{"formula": "LiICl2", "sg": "P63/mmc", "xc": "r2SCAN", "lowest zone-centre optic mode frequency (negative when imaginary) [cm^-1]": -31.24}
{"formula": "K2B2ZrO6", "sg": "R-3m", "xc": "B3PW91", "theoretical band-gap energy [eV]": 5.6}
{"formula": "AuRb", "sg": "Fm-3m", "case": "using the CsAu cell parameters", "xc": "PET-OMAD-S (machine-learned potential)", "remark": "without LO-TO splitting", "ω_max(Γ) [cm^-1]": 55}
{"formula": "Al2In2NSb3", "sg": "Amm2", "xc": "rSCAN", "remark": "doubtful: the gap is so narrow that the bands may be crossed or inverted", "theoretical minimum direct energy gap [eV]": 0.506}
{"formula": "Ru2YAsSi", "sg": "I4mm", "xc": "PBEsol", "compression modulus [GPa]": 164}
{"formula": "NbAs", "sg": "I41md", "case": "shear strain of +5.4% between the [100] and [001] directions", "observed": "unstrained NbAs (body-centred tetragonal, non-centrosymmetric (C4v), I41md): highest zone-centre phonon = 275 cm⁻¹ (single crystal, 300 K, Raman spectroscopy)", "xc": "rev-vdW-DF2", "remark": "without LO-TO splitting", "ω_max(Γ) [cm^-1]": 274}
{"formula": "zinc-blende GaP", "sg": "F-43m", "observed": "formation enthalpy = -103 kJ/mol (from red phosphorus, at 298 K, by solution calorimetry in liquid tin)", "xc": "HSE06", "remark": "doubtful: it includes the strain energy of another functional's geometry", "heat of formation [eV/atom]": -0.5}
{"formula": "AlB2-type YSi2", "case": "uniaxially strained by +1.6% along [0001], zero transverse strain", "xc": "PBEsol", "lowest zone-centre optic mode frequency (negative when imaginary) [cm^-1]": 126.8}